Simulation summary

[r²SCAN] tetragonal scheelite BiVO4 (I41/a), at 300 K: κ_lat = 1.6 W/mK, isotopically pure lattice thermal conductivity = 1.6 W/mK, lattice thermal conductivity κL for 100 nm grains = 1.6 W/mK, thermal diffusivity α (lattice only) = 0.65 mm²/s, CV = 2.52 MJ/(m³ K), heat-capacity-weighted anharmonic phonon linewidth as a percentage of frequency = 6.7; vs experiment: BiVO4 (C2/c): thermal conductivity = 1.74 W/(m K) (polycrystal, 96% dense, 295 K, laser flash diffusivity with DSC heat capacity)